Computed values

Task: estimate the r2SCAN result for In$_{4}$Ga$_{2}$NPSb$_{4}$ (Pmm2).
Answer: density of states within about 0.4 eV of the Fermi level 0.131 states/eV per atom and highest zone-centre vibration of the computed cell 497.6 cm⁻¹

Q: What does HSE06 give for CaSc$_{2}$ZrO$_{6}$ (R$\bar{3}$)?
A: The electron effective mass is 1.47 m_e.

Task: estimate the HSE06 result for Cu$_{4}$Sn (I4/m) (-0.8% biaxial strain parallel to (001)).
Answer: density of states within about 0.2 eV of the Fermi level 0.180 states/eV per atom, energy relative to the unstrained cell 0.516 meV/atom and mean in-plane stress, positive in tension -0.938 GPa

Q: What does r²SCAN+D3(BJ) give for Sr2RuH6 (Fm-3m)?
A: The formation energy is -0.7 eV/atom.

Q: What does PBEsol+DMFT give for La$_{2}$NiZnC (P4/mmm)?
A: The largest lasting moment of a d shell in the paramagnet is 0.079 μB, the largest instantaneous moment of a d shell is 1.103 μB and the mass enhancement of the quasiparticles is 1.086.

Task: estimate the WC result for MgCdSi$_{2}$P$_{4}$ (I$\bar{4}$).
Answer: calculated smallest direct gap 1.376 eV

Q: What does r2SCAN give for B$_{2}$PAs (P$\bar{4}$m2)?
A: The volume is 13 Å³/atom.

Experiment gives unstrained Li2O (antifluorite, Fm-3m) a highest zone-centre phonon of 520 cm⁻¹ (powder, Raman spectroscopy).
Task: estimate the rigid-ion Morse (force field) result for alpha-Li$_{2}$O (+4.5% uniaxial deformation along [001], cell otherwise fixed) (remark: without LO-TO splitting).
Answer: highest zone-center phonon 498 cm-1

As measured, FePt (P4/mmm) at ambient pressure has a volume of 13.80 Å³/atom (diffraction).
Q: What does LDA give for fct FePt (under 12 GPa)?
A: The volume is 13 Å³/atom.

Task: estimate the PET-OMat-S (machine-learned potential) result for AgAl5 (P-3m1).
Answer: shear modulus (Hill average) 26.31 GPa, Young's modulus (Hill average) 70.81 GPa, elastic constant C11 108.2 GPa, elastic constant C12 56.56 GPa, elastic constant C13 61.86 GPa and elastic constant C33 110.5 GPa

Experimentally, AsSBr (phase not stated) has an optical gap of 2.67 eV (absorption edge).
Q: What does DD-r²SCANH give for AsSBr (P-1)?
A: The calculated band gap is 2.0 eV.

Task: estimate the SCAN result for Hf$_{2}$SiGe (Pmn2$_{1}$) (remark: doubtful: it includes the strain energy of another functional's geometry).
Answer: energy of mixing from HfSi and HfGe in the Pnma structure 11.14 meV/atom

Task: estimate the CAM-B3LYP result for GaAl2As3 (C2221).
Answer: calculated band gap 4.7 eV

Q: What does LDA give for Y$_{3}$AgO$_{6}$ (P2/m) (in the unit cell of La$_{3}$AgO$_{6}$)?
A: The calculated band gap is 0.7 eV.

Q: What does HSE06 give for CoCuIn2 (Imm2) (remark: doubtful: the cell isn't fully relaxed)?
A: The density of states within about 0.2 eV of the Fermi level is 0.228 states/eV per atom, the spin polarisation near the Fermi level is -2.48 % and the largest spin moment on one atom is 1.969 μB.

Q: What does r2SCAN give for Pd$_{2}$CuSn$_{4}$ (R$\bar{3}$m) (+1.6% biaxial strain parallel to (10$\bar{1}$0))?
A: The lowest optical phonon at the zone centre (negative if imaginary) is 49.33 cm⁻¹.

Q: What does PBEsol give for YOs$_{2}$Si$_{2}$ (I4/mmm)?
A: The density of states within about 0.4 eV of the Fermi level is 0.567 states/eV per atom, the shear modulus (Hill average) is 89.43 GPa, the Young's modulus (Hill average) is 230.9 GPa, the elastic constant C11 is 301.7 GPa, the elastic constant C12 is 110.3 GPa and the elastic constant C13 is 139.6 GPa.

Q: What does PBEsol give for LuTiN$_{2}$ (R$\bar{3}$m) (in the unit cell of YTiN$_{2}$)?
A: The resistivity at 300 K is 22 μΩ cm.

Q: What does PBEsol give for Lu$_{3}$C$_{2}$ (P$\bar{3}$m1) (in the unit cell of Y$_{3}$C$_{2}$) (remark: doubtful)?
A: The resistivity from phonons at 300 K (in the basal plane) is 44.56 μΩ cm, the resistivity from phonons at 300 K (along c) is 881.8 μΩ cm, the electron-phonon coupling constant λ is 0.270 and the electrons' mean free path at 300 K is 6.210 nm.

Task: estimate the HSE06 result for cristobalite-type AlPO$_{4}$ (I$\bar{4}$) (+1.5% [100] uniaxial strain) (remark: doubtful: two programs disagree under PBEsol).
Answer: mean distance to the nearest neighbour 1.554 Å, shortest distance from P to its first shell of neighbours 1.518 Å and longest distance from P to its first shell of neighbours 1.519 Å

Task: estimate the r2SCAN result for Mg$_{2}$PbSiP$_{4}$ (I$\bar{4}$).
Answer: hole mass (harmonic mean over directions) 0.348 m_e

Task: estimate the GW (G₀W₀@r²SCAN) result for PdP$_{2}$ (C2/c) (-2.4% uniaxial deformation along [001], cell otherwise fixed).
Answer: calculated smallest direct gap 1.036 eV

Experimentally, unstrained AlP (zincblende, F-43m) has a smallest direct gap of 3.58 eV (300 K).
Q: What does DSH give for wurtzite AlP (P6$_{3}$mc) (+2% biaxial strain parallel to (0001))?
A: The calculated smallest direct gap is 2.892 eV.

Q: What does HSE06 give for Zn$_{3}$SeTe$_{2}$ (Cc)?
A: The calculated band gap is 2.3 eV.